First-principles data

At the PBEsol level, MgPbS2 (Pmmn) (+1% uniaxial strain along [100]) shows a min. optical phonon freq. at Γ (imag. as negative) of -71.71 1/cm, a direction-averaged optical dielectric constant of 9.605 and a long-wavelength index of refraction (isotropic average) of 3.099.
According to PBEsol, CdMgSSe (P3m1) has a mean atomic volume of 25.4 Å³/atom.
At the PW91 level, rhombohedral GeSe3Sr (R32) shows a calculated E_gap of 0.00 eV.
According to HSE06@PBE, WMo3S4Se4 (Pm) (-1% biaxial strain in the (001) plane) has a calculated minimum direct band gap of 1.554 eV.
According to r2SCAN, HfTi2V3N6 (C2/m) (+2% uniaxial strain along [001], other dimensions held) has a nearest-neighbor distance averaged over all atoms of 2.078 Å, a shortest Ti–X distance (X in the first shell) of 2.087 Å and a longest Ti–X distance (X = first-shell neighbor) of 2.199 Å.
According to LDA, a 2D form of HfSSe (+1% equibiaxial in-plane strain) has an ionization energy of 6.09 eV.
According to PBE, cubic Ba2O6TiZr (Fm-3m) has a calculated minimum direct band gap of 2.271 eV.
According to PBEsol, cubic nickel (Fm-3m) has a D(E) averaged from about 0.2 eV below to about 0.2 eV above EF of 1.643 states/eV per atom, an average vF of 2.885 10⁵ m/s, a spin polarization P close to the Fermi level of -79.76 %, a G_VRH of 107.5 GPa, an E_Hill of 278.4 GPa and an elastic stiffness coefficient c11 of 315.2 GPa. As measured, Ni (Fm-3m) has a shear modulus of 75.8 GPa (polycrystal, 293 K, soft), a Young's modulus of 207 GPa and a C11 of 247 GPa (fcc).
According to GW (G₀W₀@PBEsol), trigonal dilithium hexafluorozirconate has a calculated minimum direct band gap of 11.17 eV.
At the MACE-MPA-0 (machine-learned potential) level, tetragonal BO4Ta (I4_1/amd) shows a mean atomic volume of 9.0 Å³/atom. Experiment gives it a volume of 8.82 Å³/atom (diffraction).
At the r2SCAN level, orthorhombic Al4CuRh (Cmmm) (at a pressure of 5 GPa) shows a mean atomic volume of 15.7 Å³/atom.
According to mBJ, AgAl5Se8 (F-43m) has a conduction-band effective mass of 0.16 m_e.
According to PBE, Sr2ScMnO5F (Pmmm) (on the lattice of Sr2GaMnO5F) has a calculated E_gap of 0.00 eV.
According to PBEsol, monoclinic Cd3Co3Mg2O8 (Pm) (remark: not the ground state) has a mean atomic volume of 13.0 Å³/atom.
According to LDA, rhombohedral BrCuILi (R3m) (remark: doubtful) has a directional harmonic mean hole mass ⟨1/mh*⟩⁻¹ of 0.782 m_e.
According to r²SCAN+rVV10, orthorhombic GeHfO8Ti2 (Pmm2) (biaxially strained by -2% in the (001) plane) has a calculated minimum direct band gap of 3.310 eV.
At the PBE level, orthorhombic GaSeTeTl (Fmmm) (remark: doubtful: the gap is so narrow that the bands may be inverted) shows a conduction-band effective mass of 0.49 m_e.
According to LDA, TiBiAl2O6 (P4/mmm) has a min. optical phonon freq. at Γ (imag. as negative) of -264.0 1/cm.
According to optB88-vdW, Sn2PtS6 (P-3m1) has a calculated E_gap of 0.58 eV.
At the SevenNet-l3i5 (machine-learned potential) level, rhombohedral InO4ScZn (R3m) shows a min. optical phonon freq. at Γ (imag. as negative) of 78.63 1/cm.
At the SevenNet-l3i5+D3(BJ) (machine-learned potential) level, trigonal Cd3HgS2Se2 (P3m1) (remark: without LO-TO splitting) shows a highest Γ-point phonon frequency of 277 1/cm.
According to PBE, cubic perovskite strontium titanium oxide has a G_VRH of 108.7 GPa, an E_Hill of 268.6 GPa, an elastic stiffness coefficient c11 of 312.9 GPa, an elastic stiffness coefficient c12 of 97.95 GPa and an elastic stiffness coefficient c44 of 109.5 GPa. In the lab, it shows a shear modulus of 116.78 GPa (perovskite, 298 K, Hill average of single-crystal elastic constants, ultrasonic pulse), a Young's modulus of 285 GPa, a C11 of 318.1 GPa (single crystal, 293 K, ultrasonic), a C12 of 102.7 GPa (cubic, single crystal, 298 K) and a C44 of 124 GPa (cubic perovskite, 298 K).
At the MACE-MPA-0 (machine-learned potential) level, rhombohedral AlInO3 (R3c) shows an incompressibility of 167 GPa.
According to SevenNet-0 (machine-learned potential), hexagonal I2Li2NbP2Ta (P-6m2) has a mean atomic volume of 19.8 Å³/atom.